Within r2SCAN meta-GGA, Sr3ScMoO6 (R-3c) is found to have a shear modulus G of 64 GPa and a modulus of elasticity in tension of 161 GPa. Within r2SCAN meta-GGA, Sr$_{2}$Mg$_{3}$O$_{5}$ (Immm) is found to have a crystallographic density D$_{x}$ of 4.34 g/cm^3, an energy relative to competing phases of 122 meV atom⁻¹ and an atomisation energy per atom of 5.14 eV/atom. Within r2SCAN+rVV10, BiMnO$_{2}$F (Cm) is found to have a net magnetization of 0.0 μB/atom. Within r2SCAN meta-GGA, ZnAl$_{2}$Si$_{2}$ (Cmcm) is found to have a formation energy per atom of 0.0 eV/atom. CaSnN₂ (R3̄m, rhombohedral) was studied in r2SCAN+rVV10, where its crystallographic density D$_{x}$ equals 5.99 g/cm^3 and its atomisation energy per atom equals 4.52 eV/atom. Within r2SCAN meta-GGA, CaCO$_{3}$ (calcium carbonate) (P2$_{1}$2$_{1}$2$_{1}$) is found to have a crystallographic density D$_{x}$ of 3.20 g/cm^3, an energy relative to competing phases of 259 meV atom⁻¹ and an atomisation energy per atom of 5.82 eV/atom. In the lab, CaCO3 (R-3c) shows a cohesive energy of 2849.3 kJ/mol, or 5.9062 eV per atom (298 K, enthalpy of atomisation at 298.15 K). In the lab, CaCO3 (calcite, R-3c) shows a density of 2.72 g/cm³. Within r2SCAN meta-GGA, Ga$_{2}$Ge (Amm2) is found to have a formation energy per atom of 0.1 eV/atom. Within r2SCAN+rVV10, ScS$_{2}$ (Pnma) is found to have a net magnetization of 0.0 μB/atom. InGe (P-1) was studied in r2SCAN meta-GGA, where its V/N equals 25 Å3/atom. K$_{4}$BeP$_{2}$ (Fdd2) was studied in HSE06 hybrid DFT, where its calculated VBM–CBM gap equals 1.8 eV. Within r2SCAN+U+rVV10, MgFe$_{2}$Si$_{4}$O$_{12}$ (P$\bar{1}$) is found to have a crystallographic density D$_{x}$ of 3.29 g/cm^3 and an energy relative to competing phases of 50 meV atom⁻¹. Within r2SCAN+rVV10, CuBi3 (P-3) is found to have a net magnetization of 0.0 μB/atom. 2H α-indium(III) selenide (P6$_{3}$mc) was studied in r2SCAN+rVV10, where its V/N equals 27 Å3/atom. When In2Se3 (R-3m) is measured, the volume is 27.85 Å³/atom (diffraction). RbTaS₃ (P6₃mc, hexagonal) was studied in HSEsol, where its V/N equals 26 Å3/atom. Cu$_{5}$ScO$_{4}$ (Pmma) was studied in r2SCAN meta-GGA, where its net magnetization equals 0.0 μB/atom. CaNiPd$_{4}$ (P$\bar{6}$m2) was studied in r2SCAN meta-GGA, where its calculated VBM–CBM gap equals 0.0 eV.